DFT results

Task: estimate the SCAN result for Cs3Rb5Se4 (Pm) (on the lattice of Cs3Rb5Te4).
Answer: computed smallest direct gap 1.796 eV

Q: What does DFT-LDA give for cubic Ca₂Ta₂O₇ (Fd3̄m, cubic) (-4.5% uniaxial strain along [111])?
A: The computed smallest direct gap is 2.284 eV.

Task: estimate the HSE06 hybrid DFT result for tetragonal Ga₂Al₃N₅ (I4/mmm, tetragonal) (at 8 GPa).
Answer: computed smallest direct gap 4.569 eV
When Ga2Al3N5 (alloy, P63mc) is measured, the band gap is 5.0 eV (film, 10 K, band-edge photoluminescence peak).

Q: What does HSE06 hybrid DFT give for orthorhombic SnSi₅ (Imm2, orthorhombic)?
A: The computed smallest direct gap is 1.129 eV.

Task: estimate the MGGAC result for orthorhombic V₂MoO₈ (Cmm2, orthorhombic) (+2% uniaxial strain along [100], other dimensions held).
Answer: computed smallest direct gap 1.786 eV

Q: What does DD-r2SCANH give for thortveitite-type Sc₂Si₂O₇ (+1.2% biaxial strain in the (001) plane)?
A: The computed smallest direct gap is 8.226 eV.

Task: estimate the TASK result for wurtzite InSb (-4.5% biaxial strain in the (0001) plane).
Answer: computed smallest direct gap 0.278 eV
Measurements on unstrained InSb (zinc blende, F-43m) find a band gap of 0.23 eV (literature experimental data extrapolated to 0 K).

Task: estimate the DFT-LDA result for Zn2CdTe3 (Cmc21).
Answer: computed smallest direct gap 1.112 eV

Q: What does TASK give for trigonal SnGeSi (P3m1, trigonal) (+2% biaxial strain in the (0001) plane, other dimensions held) (remark: doubtful: the gap is so narrow that the bands may be crossed or inverted)?
A: The computed smallest direct gap is 0.061 eV.

Q: What does PBEsol0 give for tetragonal Sr₂TeH₂ (I4/mmm, tetragonal)?
A: The computed smallest direct gap is 3.266 eV.

Task: estimate the DD-PBE0 result for ferroelectric LiTaO₃.
Answer: computed smallest direct gap 5.819 eV
When LiTaO3 (R3c) is measured, the smallest direct gap is 4.9 eV (298 K).

Task: estimate the HSE06 hybrid DFT result for SiH4 (C2/c) (at 8 GPa).
Answer: computed smallest direct gap 6.139 eV

Q: What does GW (G0W0@r2SCAN) give for orthorhombic BAl₄As₄Sb (Imm2, orthorhombic)?
A: The computed smallest direct gap is 1.277 eV.

Task: estimate the HSEsol result for tetragonal Ca₃SnSe₄ (P4/mmm, tetragonal) (-0.8% biaxial strain in the (001) plane).
Answer: computed smallest direct gap 0.520 eV

Task: estimate the HSE12s+SOC result for In4BAs2PSb2 (Cm) (-0.8% biaxial strain in the (001) plane).
Answer: computed smallest direct gap 0.385 eV, energy relative to the unstrained cell 1.226 meV/atom and mean in-plane stress, positive in tension -0.936 GPa

Task: estimate the DFT-LDA result for tetragonal CsRb₂Au₃ (P4/mmm, tetragonal).
Answer: computed smallest direct gap 1.489 eV

Task: estimate the B3LYP result for tetragonal In₄AlAs₅ (I4̄m2, tetragonal).
Answer: computed smallest direct gap 0.942 eV

Q: What does revTPSS give for cristobalite-type PNO (I2₁2₁2₁, orthorhombic)?
A: The computed smallest direct gap is 5.902 eV.

Q: What does DD-r2SCANH give for CdS (P42/mnm)?
A: The computed smallest direct gap is 2.882 eV.
Measurements on CdS (P63mc) find a band gap of 2.58 eV (at 1.3 K).

Task: estimate the r2SCAN0 result for orthorhombic B₂PSb (Pmc2₁, orthorhombic).
Answer: computed smallest direct gap 1.946 eV

Q: What does DD-RSH-CAM give for rhombohedral HgGeF₆ (R3̄m, rhombohedral) (on the lattice of HgHfF6)?
A: The computed smallest direct gap is 8.365 eV.

Q: What does r2SCANh give for monoclinic InAl₃Sb₂As₂ (Cm, monoclinic) (+1.6% biaxial strain in the (010) plane)?
A: The computed smallest direct gap is 0.593 eV.

Q: What does DD-r2SCANH give for orthorhombic YInO₃ (Pnma, orthorhombic)?
A: The computed smallest direct gap is 5.334 eV.

Task: estimate the r2SCAN meta-GGA result for InAl4P3As2 (I-4m2) (on the lattice of InGa4P3As2).
Answer: computed smallest direct gap 1.574 eV

Task: estimate the HISS+SOC result for cubic Ba₂AuP (Fm3̄m, cubic) (-1.5% biaxial strain in the (111) plane).
Answer: computed smallest direct gap 1.332 eV

Q: What does HSE06 hybrid DFT give for rhombohedral MgHg₂ZnSe₄ (R3m, rhombohedral) (+2.4% uniaxial strain along [0001], other dimensions held)?
A: The computed smallest direct gap is 0.844 eV.

Task: estimate the M08-SO result for tetragonal RbK₂H₂F (I4/mmm, tetragonal) (+0.75% biaxial strain in the (001) plane).
Answer: computed smallest direct gap 6.760 eV

Q: What does mTASK give for rhombohedral MgZn₃STe₃ (R3m, rhombohedral)?
A: The computed smallest direct gap is 2.745 eV.

Q: What does DD-RSH-CAM give for wurtzite BeS (+2% biaxial strain in the (0001) plane, other dimensions held)?
A: The computed smallest direct gap is 6.469 eV.

Task: estimate the AM05 result for orthorhombic K₂PdF₃Br (Amm2, orthorhombic).
Answer: computed smallest direct gap 0.951 eV

Task: estimate the DFT (PBEsol) result for rhombohedral CsMgN₃O₆ (R3, rhombohedral).
Answer: computed smallest direct gap 2.719 eV

Task: estimate the r2SCAN+D3(BJ) result for calcium ferrite-type SrIn₂O₄ (-3% biaxial strain in the (010) plane, other dimensions held).
Answer: computed smallest direct gap 2.928 eV
In the lab, unstrained SrIn2O4 (tunnel structure, Pnma) shows a band gap of 3.6 eV.